optB86b-vdW predicts that orthorhombic W2B3 (Cmcm) has an average volume per atom of 9.5 A^3/atom.
DFT (r2SCAN) gives orthorhombic ordered Hf0.5Ti1.5N (Imma) an average volume per atom of 13.1 A^3/atom.
PET-OMat-S (machine-learned potential) gives orthorhombic Ga3InAsSb3 (Amm2) an average volume per atom of 29.9 A^3/atom.
MACE-MPA-0 (machine-learned potential) predicts that monoclinic Co3ZrGe2Si2 (Pm) has an average volume per atom of 13.9 A^3/atom.
AM05 gives tetragonal In3P2As (I4/mmm) an average volume per atom of 21.1 A^3/atom.
DFT (r2SCAN) gives Nb7Co (Pm-3) an average volume per atom of 17.3 A^3/atom.
SevenNet-0 (machine-learned potential) gives Pr2ZnSi (P4/mmm) an average volume per atom of 24.9 A^3/atom.
Experimentally, C2N2S (Pbca) has a volume of 18.88 Å³/atom (diffraction). CHGNet 0.3.0+D3(BJ) (machine-learned potential) predicts that orthorhombic C2N2S (Pbca) (remark: doubtful: it relaxed to a cell whose proportions differ from the given one's by over 8%) has an average volume per atom of 17.2 A^3/atom.
HSE06+D3 gives monoclinic HI3 (P21/m) (at 3 GPa) an average volume per atom of 30.7 A^3/atom.
DFT-PBEsol gives rhombohedral FeMgF6 (R-3) an average volume per atom of 12.5 A^3/atom.
DFT (r2SCAN) gives Ti3MoCu3 (R3m) an average volume per atom of 14.7 A^3/atom.
DFT (r2SCAN) predicts that LiZrPdAl (P4/nmm) has an average volume per atom of 16.2 A^3/atom.
DFT-PBEsol predicts that tetragonal Mg4RbAs3 (P4/mmm) has an average volume per atom of 25.6 A^3/atom.
HSE12s gives orthorhombic ordered Ag2In0.5Ga0.5 (Cmcm) (-1.5% biaxial strain in the (100) plane) an average volume per atom of 18.2 A^3/atom.
DFT (r2SCAN) gives tetragonal Al4IrRh3 (P4/mmm) (at 5 GPa) an average volume per atom of 13.0 A^3/atom.
hybrid DFT (HSE06) predicts that trigonal AgRbSiCl6 (P312) (at 1 GPa) has an average volume per atom of 28.2 A^3/atom.